According to PBEsol+D3(BJ), a sheet of In3GaSe4 in Cm (2 layers) has a computed bandgap energy of 0.97 eV.
At the DFT (LDA) level, monoclinic Ni-Cu compound NiCu2(1 0 0) in C2/m, No. 12 (3.8-Å-thick slab) shows a computed bandgap energy of 0.00 eV.
At the DFT-PBEsol level, rutile TiO2 in P42/mnm shows a computed bandgap energy of 1.86 eV. When TiO2 (P42/mnm) is measured, the band gap is 3.0 eV (rutile, direct).
At the hybrid DFT (HSE06) level, Ba2ZrSnO6 in P4/mmm shows a computed bandgap energy of 3.49 eV. When BaZr0.5Sn0.5O3 (alloy, Pm-3m) is measured, the band gap is 4.2 eV (UV-vis diffuse reflectance at room temperature).